Relaxed structures from a DFT study of interstitial Co in HfZrO4 (Cmmm)

They can include metastable forms and reference structures, such as a clean host or a free molecule. Learned potentials proposed many of the starting structures, and made any amorphous part.

A periodic cell (CoHf12O48Zr12, charge +4, net moment 1 μB), relaxed in DD-RSH-CAM:
73
Lattice="6.855 -6.8707 0 -6.855 -6.8707 0 0 0 -9.7154" pbc="T T T"
Hf -6.796 -6.899 -9.676
O -2.104 -6.846 -9.71
Hf -0.092 -6.749 -9.679
Hf -3.33 -3.534 -9.679
O -1.319 -3.437 -9.709
Hf 3.375 -3.384 -9.676
O -1.352 -10.313 -9.641
O 4.785 -6.84 -9.641
O 0.086 -12.337 -8.14
Zr 0.002 -10.215 -8.062
O -3.419 -9.004 -8.054
O 3.438 -9.007 -8.109
O -0.004 -8.143 -8.108
Zr -3.433 -6.912 -8.074
Zr 3.436 -6.937 -8.057
O 0.072 -5.504 -8.106
O -3.493 -4.779 -8.107
O 3.349 -4.814 -8.139
Zr 0.013 -3.369 -8.075
O -0.003 -1.278 -8.055
Hf 0.037 -13.626 -6.481
O -1.292 -10.301 -6.481
O 1.33 -10.238 -6.479
O -4.755 -6.864 -6.478
O 2.105 -6.914 -6.478
O 4.726 -6.851 -6.477
O -2.093 -6.832 -6.478
Hf 0.001 -6.834 -6.478
Hf 3.397 -3.526 -6.478
Hf -3.421 -3.448 -6.48
O -1.327 -3.45 -6.48
O 1.334 -3.417 -6.479
Zr -0.002 -10.216 -4.901
O -3.417 -9.004 -4.903
Zr -3.434 -6.913 -4.883
Zr 3.432 -6.937 -4.896
O 0.073 -5.503 -4.851
O -3.493 -4.778 -4.851
Zr 0.012 -3.369 -4.883
O -0.002 -1.277 -4.904
O 0.085 -12.338 -4.819
O 3.438 -9.009 -4.85
O -0.004 -8.145 -4.848
O 3.348 -4.815 -4.817
O -1.351 -10.312 -3.317
Hf -6.796 -6.898 -3.281
O 4.786 -6.84 -3.316
Hf -0.091 -6.748 -3.279
Hf -3.328 -3.532 -3.278
Hf 3.375 -3.383 -3.281
O -4.744 -6.905 -3.235
O -2.102 -6.844 -3.249
O -1.317 -3.436 -3.248
O 1.322 -3.376 -3.234
O 1.375 -9.958 -2.943
O 2.059 -7.197 -2.944
O -0.062 -12.433 -1.621
Zr -0.315 -10.464 -1.621
O -3.369 -8.98 -1.621
O 3.495 -8.954 -1.62
Co 1.717 -8.576 -1.621
O -0.06 -8.198 -1.622
Zr -3.44 -6.889 -1.622
Zr 3.749 -6.689 -1.622
O -0.007 -5.51 -1.621
O -3.414 -4.772 -1.622
O 3.496 -4.719 -1.621
Zr 0.019 -3.392 -1.62
O -0.051 -1.302 -1.621
O 1.375 -9.956 -0.298
O 2.059 -7.195 -0.299
O -4.743 -6.906 -0.008
O 1.323 -3.377 -0.008

A periodic cell (CoHf12O48Zr12, charge +2, net moment 3 μB), relaxed in DD-RSH-CAM with forces of up to 0.17 eV/Å left:
73
Lattice="6.855 -6.8707 0 -6.855 -6.8707 0 0 0 -9.7154" pbc="T T T"
Hf -3.469 -10.262 -9.685
Hf -6.806 -6.89 -9.686
O -2.108 -6.823 -9.693
Hf -0.058 -6.768 -9.69
Hf -3.362 -3.514 -9.691
O -1.313 -3.459 -9.693
O -1.359 -10.325 -9.649
O 4.792 -6.828 -9.649
O 0.067 -12.371 -8.122
Zr 0.048 -10.255 -8.096
O -3.427 -8.981 -8.073
O 3.432 -8.993 -8.119
O 0.002 -8.16 -8.119
Zr -3.451 -6.885 -8.079
Zr 3.387 -6.898 -8.094
O 0.046 -5.519 -8.091
O -3.466 -4.762 -8.091
O 3.367 -4.782 -8.122
Zr 0.03 -3.397 -8.078
O 0.006 -1.301 -8.073
Hf -0.02 -13.665 -6.479
O -1.289 -10.304 -6.479
O 1.35 -10.25 -6.479
O -4.77 -6.863 -6.479
Hf -0.016 -6.869 -6.48
O 2.084 -6.902 -6.478
O -2.105 -6.849 -6.479
O 4.723 -6.849 -6.479
Hf 3.454 -3.487 -6.479
Hf -3.405 -3.413 -6.479
O -1.316 -3.433 -6.479
O 1.35 -3.418 -6.479
Zr 0.047 -10.255 -4.864
O -3.426 -8.981 -4.884
Zr -3.451 -6.885 -4.879
Zr 3.386 -6.898 -4.862
O 0.045 -5.519 -4.868
O -3.466 -4.762 -4.867
Zr 0.03 -3.397 -4.879
O 0.006 -1.3 -4.884
O 0.067 -12.371 -4.836
O 3.433 -8.993 -4.839
O 0.002 -8.159 -4.839
O 3.367 -4.781 -4.836
Hf -3.47 -10.262 -3.272
O -1.358 -10.325 -3.308
Hf -6.806 -6.89 -3.272
O -2.108 -6.823 -3.265
Hf -0.059 -6.767 -3.267
O 4.793 -6.827 -3.308
Hf -3.363 -3.514 -3.267
O -1.313 -3.459 -3.265
O -4.744 -6.889 -3.226
O 1.324 -3.393 -3.226
O 1.331 -10.15 -3.088
O 2.102 -7.001 -3.09
O -0.078 -12.436 -1.621
Zr -0.261 -10.433 -1.62
O -3.379 -8.972 -1.621
O 3.594 -8.967 -1.621
Co 1.717 -8.576 -1.621
O -0.16 -8.185 -1.621
Zr -3.402 -6.881 -1.621
Zr 3.695 -6.719 -1.622
O -0.006 -5.509 -1.621
O -3.415 -4.773 -1.621
O 3.511 -4.716 -1.621
Zr -0.019 -3.401 -1.621
O -0.042 -1.31 -1.621
O 1.332 -10.151 -0.152
O 2.103 -7.002 -0.154
O -4.745 -6.888 -0.017
O 1.324 -3.393 -0.017

A periodic cell (CoHf12O48Zr12, charge +1, net moment 2 μB), relaxed in DD-RSH-CAM with forces of up to 0.12 eV/Å left:
73
Lattice="6.855 -6.8707 0 -6.855 -6.8707 0 0 0 -9.7154" pbc="T T T"
Hf -3.455 -10.277 -9.701
O -1.351 -10.327 -9.66
Hf -6.819 -6.876 -9.701
O -2.111 -6.816 -9.692
Hf -0.036 -6.814 -9.706
O 4.785 -6.826 -9.66
Hf -3.385 -3.468 -9.705
O -1.31 -3.465 -9.693
O 0.056 -12.385 -8.109
Zr 0.038 -10.273 -8.096
O -3.427 -8.975 -8.086
O 3.443 -8.98 -8.108
O -0.009 -8.173 -8.108
Zr -3.447 -6.867 -8.088
Zr 3.397 -6.879 -8.096
O 0.028 -5.527 -8.093
O -3.449 -4.755 -8.093
O 3.378 -4.768 -8.109
Zr 0.026 -3.414 -8.089
O 0.006 -1.307 -8.085
Hf -0.014 -13.695 -6.479
O -1.302 -10.305 -6.479
O 1.347 -10.265 -6.479
O -4.767 -6.861 -6.479
Hf -0.012 -6.866 -6.479
O 2.087 -6.887 -6.479
O -2.105 -6.848 -6.479
O 4.736 -6.848 -6.479
Hf 3.447 -3.457 -6.479
Hf -3.409 -3.416 -6.479
O -1.315 -3.434 -6.479
O 1.345 -3.421 -6.479
Zr 0.037 -10.273 -4.863
O -3.427 -8.974 -4.872
Zr -3.447 -6.868 -4.87
Zr 3.396 -6.88 -4.862
O 0.028 -5.528 -4.864
O -3.449 -4.754 -4.864
Zr 0.025 -3.414 -4.869
O 0.007 -1.308 -4.872
O 0.056 -12.385 -4.849
O 3.442 -8.979 -4.85
O -0.008 -8.173 -4.849
O 3.378 -4.768 -4.849
O -1.351 -10.327 -3.298
Hf -6.819 -6.876 -3.258
O -2.11 -6.816 -3.265
Hf -0.035 -6.814 -3.252
O 4.786 -6.825 -3.299
Hf -3.386 -3.468 -3.252
O -1.311 -3.465 -3.265
Hf 3.399 -3.407 -3.257
O 1.335 -10.185 -3.153
O 2.099 -6.966 -3.153
O -4.749 -6.878 -3.227
O 1.329 -3.404 -3.227
O -0.048 -12.422 -1.621
Zr -0.192 -10.379 -1.622
O -3.393 -8.968 -1.621
O 3.675 -8.98 -1.621
Co 1.718 -8.57 -1.613
O -0.242 -8.173 -1.621
Zr -3.397 -6.868 -1.621
Zr 3.629 -6.773 -1.622
O 0.008 -5.519 -1.621
O -3.428 -4.763 -1.621
O 3.482 -4.731 -1.621
Zr -0.023 -3.414 -1.621
O -0.027 -1.314 -1.622
O 1.336 -10.184 -0.089
O 2.098 -6.968 -0.089
O -4.75 -6.878 -0.015
O 1.329 -3.404 -0.015

A periodic cell (CoHf12O48Zr12, net moment 1 μB), relaxed in DD-RSH-CAM with forces of up to 0.15 eV/Å left:
73
Lattice="6.855 -6.8707 0 -6.855 -6.8707 0 0 0 -9.7154" pbc="T T T"
Hf -3.378 -10.317 -9.706
O -4.757 -6.882 -9.709
O -2.123 -6.818 -9.665
Hf -0.013 -6.808 -9.66
O 1.353 -3.433 -9.695
O 0.016 -12.409 -8.093
Zr 0.014 -10.277 -8.132
O -3.416 -8.979 -8.099
O 3.43 -8.975 -8.103
O 0.031 -8.176 -8.069
Zr -3.424 -6.861 -8.083
Zr 3.399 -6.872 -8.096
O 3.438 -4.771 -8.095
O -3.427 -4.744 -8.099
Zr -0.003 -3.401 -8.092
O 0.007 -1.317 -8.109
O -0.012 -5.497 -8.035
Hf -3.415 -10.297 -6.494
O -1.325 -10.319 -6.506
O 1.344 -10.333 -6.485
Hf 3.427 -10.3 -6.487
O -4.757 -6.88 -6.46
O -2.094 -6.905 -6.472
O 2.119 -6.856 -6.461
O 4.76 -6.9 -6.493
O -1.322 -3.381 -6.463
O 1.347 -3.426 -6.474
Hf 0.009 -0.026 -6.487
Hf 0.008 -6.847 -6.439
O -0.058 -12.445 -4.89
Zr -0.026 -10.365 -4.893
O -3.404 -8.997 -4.854
O 0.065 -8.225 -4.906
Zr -3.43 -6.916 -4.864
Zr 3.496 -6.837 -4.872
O -3.334 -4.807 -4.923
O 3.463 -4.764 -4.87
Zr 0.037 -3.44 -4.858
O 3.384 -8.999 -4.801
O -0.019 -5.54 -4.828
O 0.016 -1.331 -4.843
Co 1.67 -8.701 -3.577
O 1.41 -10.639 -3.3
Hf 0.023 -13.71 -3.225
Hf -3.401 -10.329 -3.234
O -1.32 -10.32 -3.249
O -4.741 -6.852 -3.23
O -2.12 -6.876 -3.232
Hf -0.068 -6.861 -3.154
O 4.766 -6.875 -3.228
O 2.098 -6.769 -3.24
Hf -3.297 -3.653 -3.237
O -1.272 -3.465 -3.224
O 1.367 -3.425 -3.238
Zr 0.057 -10.199 -1.685
O 3.338 -9.016 -1.721
O -0.006 -12.404 -1.615
O -3.41 -8.997 -1.617
Zr -3.426 -6.92 -1.582
Zr 3.46 -6.867 -1.605
O 0.017 -5.505 -1.582
O -3.355 -4.807 -1.566
O 3.436 -4.776 -1.613
Zr 0.069 -3.408 -1.597
O 0.018 -1.311 -1.625
O -0.222 -8.127 -1.433
Hf 0.006 -13.689 -0.013
O -1.313 -10.312 0
O 1.354 -10.283 -0.023
Hf 3.435 -10.291 -0.005
O 2.1 -6.875 -0.008
O 4.751 -6.895 -0.002
O -1.318 -3.392 -0.01

A periodic cell (CoHf12O48Zr12, charge -1), relaxed in DD-RSH-CAM with forces of up to 0.18 eV/Å left:
73
Lattice="6.855 -6.8707 0 -6.855 -6.8707 0 0 0 -9.7154" pbc="T T T"
Hf -3.382 -10.3 -9.699
O -1.321 -10.314 -9.666
O 4.743 -6.891 -9.688
O -2.144 -6.809 -9.669
O 0.037 -12.383 -8.091
Zr 0.012 -10.245 -8.058
O -3.422 -8.986 -8.093
O 3.467 -8.979 -8.119
O 0.014 -8.14 -8.104
Zr -3.477 -6.862 -8.109
Zr 3.369 -6.886 -8.091
O -0.018 -5.46 -8.125
O 3.425 -4.788 -8.102
O -3.463 -4.745 -8.135
Zr 0.018 -3.36 -8.105
O -0.003 -1.29 -8.089
Hf -3.353 -10.346 -6.481
O -1.308 -10.313 -6.491
O 1.382 -10.232 -6.451
O -4.782 -6.888 -6.469
O 2.082 -6.906 -6.452
O 4.732 -6.866 -6.48
O -2.158 -6.778 -6.542
Hf -0.052 -6.763 -6.51
Hf -3.389 -3.438 -6.508
O -1.289 -3.438 -6.486
O 1.371 -3.423 -6.498
Hf -0.011 -13.67 -6.45
O -0.353 -8.124 -5.078
O 0.011 -12.394 -4.854
O -3.406 -9.012 -4.87
O 3.538 -9.029 -4.874
Zr -3.43 -6.936 -4.889
Zr 3.455 -6.932 -4.87
O -3.361 -4.82 -4.939
O 3.415 -4.803 -4.854
Zr 0.091 -3.435 -4.876
O 0.003 -1.311 -4.852
Zr 0.128 -10.126 -4.754
O 0.051 -5.535 -4.844
O -1.319 -10.336 -3.252
Hf -0.064 -7.07 -3.291
O -2.141 -6.877 -3.262
Hf -3.255 -3.663 -3.288
O -1.243 -3.469 -3.254
Hf 0.029 -13.678 -3.24
Hf -3.378 -10.346 -3.249
O 2.077 -6.953 -3.178
O -4.742 -6.866 -3.238
O 4.749 -6.861 -3.244
O 1.388 -3.408 -3.243
O 1.477 -10.678 -3.148
Co 1.773 -8.849 -2.937
O 3.389 -9.009 -1.732
O 0.026 -5.532 -1.651
O -0.065 -12.405 -1.594
Zr 0.016 -10.214 -1.624
O -3.388 -9.003 -1.619
Zr -3.395 -6.918 -1.614
Zr 3.499 -6.848 -1.595
O -3.3 -4.807 -1.587
O 3.443 -4.779 -1.616
Zr 0.062 -3.458 -1.624
O 0.002 -1.311 -1.624
O -0.326 -8.147 -1.455
Hf 0.001 -13.713 -0.011
O 1.358 -10.269 -0.004
O -4.774 -6.881 -0.039
O 2.097 -6.889 -0.023
Hf -0.028 -6.789 -0.021
Hf -3.424 -3.439 -0.025
O -1.31 -3.387 -0.025
O 1.364 -3.42 -0.002

A periodic cell (CoHf12O48Zr12, charge -1, net moment 2 μB), relaxed in DD-RSH-CAM with forces of up to 0.16 eV/Å left:
73
Lattice="6.855 -6.8707 0 -6.855 -6.8707 0 0 0 -9.7154" pbc="T T T"
Hf -3.386 -10.303 -9.703
O -1.324 -10.301 -9.696
Hf 3.423 -10.298 -9.713
O -2.118 -6.865 -9.691
O 4.754 -6.888 -9.694
O 0.028 -12.388 -8.098
Zr 0.002 -10.244 -8.084
O -3.426 -8.977 -8.099
O 3.447 -8.973 -8.097
O 0.034 -8.146 -8.116
Zr -3.452 -6.858 -8.107
Zr 3.389 -6.876 -8.094
O -0.024 -5.456 -8.124
O 3.435 -4.778 -8.099
O -3.45 -4.738 -8.096
Zr 0.01 -3.36 -8.098
O -0.001 -1.291 -8.09
Hf -0.001 -13.679 -6.456
Hf -3.362 -10.316 -6.491
O -1.318 -10.3 -6.501
O 1.363 -10.257 -6.464
Hf 3.43 -10.292 -6.473
O -4.767 -6.889 -6.47
O 2.094 -6.889 -6.464
O 4.739 -6.898 -6.471
O -2.14 -6.812 -6.542
Hf -0.03 -6.778 -6.515
O -1.317 -3.375 -6.467
O 1.359 -3.418 -6.494
O -0.296 -8.127 -5.084
O -0.008 -12.402 -4.873
O -3.397 -9.011 -4.858
Zr -3.417 -6.941 -4.892
Zr 3.449 -6.88 -4.865
O 0.026 -5.514 -4.873
O -3.313 -4.826 -4.943
O 3.413 -4.789 -4.879
Zr 0.071 -3.425 -4.871
Zr 0.089 -10.162 -4.762
O 0.012 -1.305 -4.85
O 3.319 -9.032 -4.743
Hf 0.036 -13.677 -3.251
O -1.35 -10.408 -3.253
Hf -0.056 -6.994 -3.302
O -1.26 -3.465 -3.254
O 1.489 -10.792 -3.195
O -4.73 -6.87 -3.247
O -2.126 -6.883 -3.243
O 4.759 -6.872 -3.249
O 2.099 -6.78 -3.216
Hf -3.285 -3.725 -3.24
Hf 3.459 -3.489 -3.243
O 1.374 -3.415 -3.239
Co 1.743 -8.769 -2.997
Zr 0.015 -10.278 -1.674
O 3.402 -9.011 -1.699
O -0.055 -12.426 -1.593
O -3.386 -9.007 -1.628
Zr -3.415 -6.938 -1.607
Zr 3.5 -6.85 -1.605
O -0.005 -5.521 -1.646
O 3.445 -4.776 -1.599
Zr 0.047 -3.44 -1.621
O 0.005 -1.311 -1.633
O -0.089 -8.173 -1.466
O -3.307 -4.827 -1.536
Hf 0.004 -13.721 -0.006
O 1.356 -10.289 -0.017
O -4.766 -6.885 -0.026
O 2.115 -6.867 -0.018
Hf -0.001 -6.788 -0.022
O -1.317 -3.376 -0.009
O 1.352 -3.415 0

A periodic cell (CoHf12O48Zr12, charge +3, net moment 2 μB), relaxed in DD-RSH-CAM with forces of up to 0.10 eV/Å left:
73
Lattice="6.855 -6.8707 0 -6.855 -6.8707 0 0 0 -9.7154" pbc="T T T"
O -1.371 -10.32 -9.652
Hf -6.814 -6.911 -9.68
O -2.109 -6.85 -9.704
Hf -0.074 -6.75 -9.675
O 4.777 -6.85 -9.653
Hf -3.375 -3.549 -9.675
O -1.34 -3.449 -9.704
Hf 3.366 -3.388 -9.68
O 0.061 -12.364 -8.133
Zr 0.02 -10.243 -8.092
O -3.437 -9 -8.062
O 3.414 -9.012 -8.118
O -0.007 -8.157 -8.117
Zr -3.456 -6.912 -8.076
Zr 3.389 -6.926 -8.091
O 0.042 -5.516 -8.092
O -3.49 -4.783 -8.092
O 3.346 -4.805 -8.134
Zr 0.007 -3.385 -8.076
O -0.012 -1.297 -8.062
Hf -0.015 -13.648 -6.479
O -1.299 -10.312 -6.478
O 1.324 -10.254 -6.478
Hf 3.425 -10.298 -6.479
O -4.776 -6.873 -6.479
O -2.11 -6.854 -6.479
Hf -0.018 -6.87 -6.479
O 2.083 -6.914 -6.479
O 4.705 -6.856 -6.479
Hf 3.422 -3.521 -6.479
O -1.338 -3.443 -6.479
O 1.328 -3.425 -6.479
Zr 0.018 -10.243 -4.867
O -3.436 -9.001 -4.896
Zr -3.456 -6.913 -4.881
Zr 3.387 -6.925 -4.866
O 0.042 -5.515 -4.866
O -3.49 -4.783 -4.866
Zr 0.007 -3.386 -4.882
O -0.011 -1.298 -4.896
O 0.06 -12.364 -4.824
O 3.414 -9.012 -4.84
O -0.007 -8.157 -4.84
O 3.346 -4.805 -4.824
O -1.37 -10.319 -3.304
Hf -6.814 -6.91 -3.278
O -2.108 -6.849 -3.253
O 4.777 -6.849 -3.305
Hf -0.073 -6.75 -3.282
Hf -3.375 -3.548 -3.282
O -1.339 -3.448 -3.254
Hf 3.366 -3.388 -3.277
O -4.755 -6.905 -3.231
O 1.307 -3.393 -3.231
O 1.334 -10.087 -3.025
O 2.073 -7.08 -3.028
O -0.091 -12.456 -1.621
Zr -0.294 -10.486 -1.621
O -3.392 -8.978 -1.621
O 3.456 -8.962 -1.621
Co 1.703 -8.584 -1.621
O -0.05 -8.207 -1.621
Zr -3.427 -6.894 -1.621
Zr 3.701 -6.683 -1.621
O -0.027 -5.517 -1.621
O -3.421 -4.781 -1.621
O 3.497 -4.713 -1.621
Zr -0.022 -3.404 -1.621
O -0.056 -1.32 -1.621
O 1.334 -10.089 -0.213
O 2.073 -7.082 -0.216
O -4.755 -6.905 -0.012
O 1.307 -3.393 -0.012

A periodic cell (CoHf12O48Zr12, charge +2, net moment 1 μB), relaxed in DD-RSH-CAM with forces of up to 0.10 eV/Å left:
73
Lattice="6.855 -6.8707 0 -6.855 -6.8707 0 0 0 -9.7154" pbc="T T T"
Hf -3.467 -10.262 -9.688
O -1.355 -10.322 -9.657
Hf -6.808 -6.891 -9.688
O -2.104 -6.834 -9.699
Hf -0.05 -6.78 -9.695
O 4.79 -6.829 -9.656
Hf -3.369 -3.504 -9.69
O -1.315 -3.449 -9.698
O 0.065 -12.37 -8.122
Zr 0.044 -10.253 -8.096
O -3.425 -8.984 -8.072
O 3.439 -8.994 -8.109
O -0.004 -8.16 -8.112
Zr -3.447 -6.886 -8.081
Zr 3.394 -6.901 -8.095
O 0.044 -5.517 -8.097
O -3.462 -4.766 -8.093
O 3.369 -4.783 -8.122
Zr 0.027 -3.396 -8.081
O 0.004 -1.298 -8.072
Hf -0.012 -13.665 -6.479
O -1.288 -10.304 -6.479
O 1.345 -10.257 -6.478
O -4.767 -6.862 -6.479
Hf -0.01 -6.861 -6.481
O 2.089 -6.895 -6.479
O -2.102 -6.842 -6.479
O 4.723 -6.849 -6.479
Hf 3.446 -3.487 -6.479
Hf -3.411 -3.421 -6.477
O -1.319 -3.44 -6.479
O 1.346 -3.42 -6.479
Zr 0.041 -10.251 -4.863
O -3.425 -8.983 -4.886
Zr -3.447 -6.885 -4.877
Zr 3.39 -6.9 -4.862
O 0.042 -5.516 -4.865
O -3.465 -4.764 -4.86
Zr 0.026 -3.396 -4.877
O 0.004 -1.298 -4.886
O 0.065 -12.369 -4.835
O 3.438 -8.992 -4.846
O -0.005 -8.159 -4.848
O 3.37 -4.783 -4.836
Hf -3.468 -10.262 -3.27
O -1.356 -10.323 -3.301
Hf -6.809 -6.891 -3.27
O -2.106 -6.832 -3.26
Hf -0.052 -6.777 -3.268
O 4.789 -6.831 -3.301
Hf -3.371 -3.501 -3.263
O -1.316 -3.448 -3.259
O -4.746 -6.89 -3.229
O 1.324 -3.392 -3.23
O 1.337 -10.127 -3.083
O 2.095 -7.015 -3.089
O -0.063 -12.436 -1.621
Zr -0.244 -10.436 -1.621
O -3.385 -8.972 -1.621
O 3.561 -8.968 -1.617
Co 1.717 -8.576 -1.621
O -0.127 -8.184 -1.625
Zr -3.407 -6.878 -1.621
Zr 3.678 -6.716 -1.621
O -0.009 -5.509 -1.622
O -3.412 -4.772 -1.62
O 3.497 -4.717 -1.621
Zr -0.014 -3.404 -1.621
O -0.035 -1.31 -1.621
O 1.34 -10.137 -0.154
O 2.097 -7.025 -0.159
O -4.745 -6.889 -0.012
O 1.325 -3.392 -0.013

A periodic cell (CoHf12O48Zr12, charge +4, net moment 3 μB), relaxed in DD-RSH-CAM with forces of up to 0.12 eV/Å left:
73
Lattice="6.855 -6.8707 0 -6.855 -6.8707 0 0 0 -9.7154" pbc="T T T"
O -1.355 -10.306 -9.66
Hf -3.482 -10.233 -9.674
Hf -6.793 -6.92 -9.672
O -2.086 -6.839 -9.707
O 4.79 -6.847 -9.661
Hf -0.065 -6.705 -9.652
Hf -3.355 -3.577 -9.652
O -1.336 -3.443 -9.708
O 0.079 -12.345 -8.147
Zr 0.013 -10.225 -8.08
O 3.424 -9.013 -8.125
O 0.01 -8.139 -8.124
Zr -3.433 -6.92 -8.066
Zr 3.42 -6.928 -8.082
O 0.058 -5.496 -8.081
O -3.48 -4.787 -8.082
O 3.357 -4.805 -8.146
Zr 0.012 -3.362 -8.067
O -0.001 -1.283 -8.05
O -3.42 -9 -8.05
Hf 0.017 -13.618 -6.481
O -1.288 -10.3 -6.479
Hf 3.431 -10.288 -6.48
O 1.328 -10.237 -6.478
O -4.758 -6.867 -6.479
O -2.086 -6.854 -6.479
Hf 0.003 -6.865 -6.477
O 2.107 -6.915 -6.479
O 4.722 -6.853 -6.478
Hf 3.417 -3.534 -6.476
O -1.334 -3.427 -6.479
O 1.337 -3.415 -6.479
Zr 0.014 -10.225 -4.875
O -3.419 -8.999 -4.907
Zr -3.432 -6.92 -4.892
Zr 3.421 -6.927 -4.877
O 0.059 -5.494 -4.876
O -3.479 -4.786 -4.877
Zr 0.011 -3.362 -4.891
O 0 -1.281 -4.908
O 0.077 -12.347 -4.812
O 3.424 -9.013 -4.834
O 0.01 -8.14 -4.833
O 3.355 -4.807 -4.811
O -1.355 -10.306 -3.297
Hf -3.482 -10.233 -3.285
Hf -6.794 -6.92 -3.284
O -2.085 -6.839 -3.25
O 4.789 -6.847 -3.297
Hf -0.066 -6.705 -3.306
Hf -3.356 -3.577 -3.306
O -1.335 -3.442 -3.25
O -4.735 -6.9 -3.236
O 1.314 -3.381 -3.236
O 1.354 -10.055 -2.994
O 2.078 -7.101 -2.989
O -0.082 -12.472 -1.62
Zr -0.296 -10.525 -1.621
O -3.382 -8.964 -1.622
O 3.439 -8.947 -1.62
Co 1.717 -8.576 -1.621
O -0.005 -8.205 -1.622
Zr -3.419 -6.892 -1.621
Zr 3.73 -6.627 -1.621
O -0.008 -5.51 -1.621
O -3.413 -4.772 -1.621
O 3.516 -4.681 -1.621
Zr -0.002 -3.39 -1.621
O -0.039 -1.317 -1.621
O 1.355 -10.051 -0.252
O 2.08 -7.097 -0.247
O -4.735 -6.901 -0.007
O 1.314 -3.382 -0.006

A periodic cell (CoHf12O48Zr12, charge +4, net moment 3 μB), relaxed in HSE06 with forces of up to 0.13 eV/Å left:
73
Lattice="6.855 -6.8707 0 -6.855 -6.8707 0 0 0 -9.7154" pbc="T T T"
O -1.36 -10.29 -9.653
Hf -3.483 -10.23 -9.673
Hf -6.793 -6.923 -9.672
O 4.795 -6.864 -9.653
O -2.076 -6.85 -9.708
O -1.345 -3.433 -9.709
Hf -0.051 -6.704 -9.648
Hf -3.37 -3.578 -9.647
O 0.079 -12.343 -8.151
Zr 0.016 -10.227 -8.081
O 3.416 -9.009 -8.126
O 0.018 -8.143 -8.126
Zr -3.43 -6.923 -8.067
Zr 3.417 -6.926 -8.083
O 0.071 -5.492 -8.078
O -3.493 -4.791 -8.079
O 3.357 -4.808 -8.15
Zr 0.009 -3.358 -8.068
O -3.418 -9.001 -8.045
O -0.004 -1.282 -8.046
Hf 0.017 -13.608 -6.481
O -1.293 -10.306 -6.479
Hf 3.431 -10.284 -6.48
O 1.334 -10.239 -6.479
O -4.764 -6.864 -6.478
Hf 0.003 -6.868 -6.477
O 2.1 -6.913 -6.479
O -2.08 -6.847 -6.479
O 4.727 -6.846 -6.478
Hf 3.418 -3.545 -6.477
O -1.341 -3.435 -6.479
O 1.342 -3.418 -6.479
Zr 0.017 -10.227 -4.875
O -3.417 -9 -4.912
Zr -3.429 -6.923 -4.891
Zr 3.418 -6.925 -4.876
O 0.072 -5.49 -4.879
O -3.492 -4.79 -4.879
Zr 0.009 -3.359 -4.89
O -0.003 -1.281 -4.913
O 0.077 -12.344 -4.808
O 3.416 -9.009 -4.832
O 0.018 -8.144 -4.831
O 3.355 -4.81 -4.806
O -1.36 -10.289 -3.305
Hf -3.483 -10.23 -3.285
Hf -6.793 -6.923 -3.284
O 4.794 -6.863 -3.305
Hf -0.05 -6.704 -3.31
Hf -3.37 -3.578 -3.31
O -4.736 -6.896 -3.235
O -2.076 -6.849 -3.249
O -1.345 -3.432 -3.249
O 1.315 -3.385 -3.235
O 1.351 -10.061 -3.008
O 2.082 -7.096 -3.003
O -0.076 -12.471 -1.621
Zr -0.296 -10.52 -1.622
O -3.384 -8.96 -1.621
O 3.403 -8.943 -1.62
Co 1.717 -8.576 -1.621
O 0.031 -8.21 -1.622
Zr -3.417 -6.885 -1.621
Zr 3.73 -6.632 -1.621
O 0.001 -5.517 -1.621
O -3.422 -4.764 -1.621
O 3.51 -4.682 -1.622
Zr -0.004 -3.397 -1.621
O -0.037 -1.322 -1.621
O 1.352 -10.056 -0.239
O 2.083 -7.092 -0.235
O -4.736 -6.896 -0.007
O 1.315 -3.386 -0.007

A periodic cell (CoHf12O48Zr12, charge +3, net moment 4 μB), relaxed in HSE06 with forces of up to 0.11 eV/Å left:
73
Lattice="6.855 -6.8707 0 -6.855 -6.8707 0 0 0 -9.7154" pbc="T T T"
Hf -3.473 -10.239 -9.677
Hf -6.803 -6.913 -9.677
O -2.092 -6.836 -9.696
Hf -0.058 -6.735 -9.668
Hf -3.363 -3.546 -9.669
O -1.329 -3.446 -9.696
O -1.36 -10.305 -9.645
O 4.795 -6.849 -9.645
O 0.073 -12.358 -8.138
Zr 0.04 -10.24 -8.088
O -3.421 -8.988 -8.057
O 3.426 -8.999 -8.121
O 0.007 -8.153 -8.121
Zr -3.444 -6.903 -8.071
Zr 3.396 -6.912 -8.088
O 0.064 -5.503 -8.083
O -3.485 -4.779 -8.083
O 3.362 -4.794 -8.138
Zr 0.024 -3.379 -8.072
O 0 -1.293 -8.057
Hf -0.008 -13.632 -6.479
O -1.289 -10.306 -6.479
Hf 3.443 -10.286 -6.479
O 1.349 -10.244 -6.479
O -4.775 -6.863 -6.479
Hf -0.008 -6.867 -6.479
O 2.085 -6.908 -6.479
O -2.093 -6.843 -6.479
O 4.723 -6.847 -6.479
Hf 3.442 -3.52 -6.479
O -1.327 -3.439 -6.479
O 1.354 -3.419 -6.479
Zr 0.038 -10.24 -4.87
O -3.421 -8.988 -4.901
Zr -3.444 -6.903 -4.886
Zr 3.395 -6.912 -4.869
O 0.064 -5.503 -4.874
O -3.485 -4.779 -4.874
Zr 0.023 -3.379 -4.886
O 0.001 -1.293 -4.901
O 0.072 -12.358 -4.82
O 3.427 -8.999 -4.837
O 0.008 -8.153 -4.837
O 3.361 -4.794 -4.82
O -1.36 -10.304 -3.313
Hf -3.473 -10.239 -3.281
Hf -6.803 -6.913 -3.281
O -2.092 -6.836 -3.261
O 4.794 -6.847 -3.312
Hf -0.058 -6.735 -3.289
Hf -3.363 -3.546 -3.289
O -1.328 -3.446 -3.261
O -4.745 -6.893 -3.228
O 1.324 -3.389 -3.228
O 1.34 -10.104 -3.047
O 2.094 -7.05 -3.047
O -0.081 -12.459 -1.621
Zr -0.286 -10.491 -1.621
O -3.379 -8.962 -1.621
O 3.505 -8.969 -1.621
Co 1.717 -8.576 -1.621
O -0.071 -8.183 -1.621
Zr -3.41 -6.882 -1.621
Zr 3.72 -6.661 -1.621
O -0.007 -5.509 -1.621
O -3.414 -4.773 -1.621
O 3.515 -4.694 -1.621
Zr -0.011 -3.4 -1.621
O -0.042 -1.32 -1.621
O 1.34 -10.103 -0.195
O 2.094 -7.048 -0.195
O -4.745 -6.893 -0.014
O 1.324 -3.388 -0.014
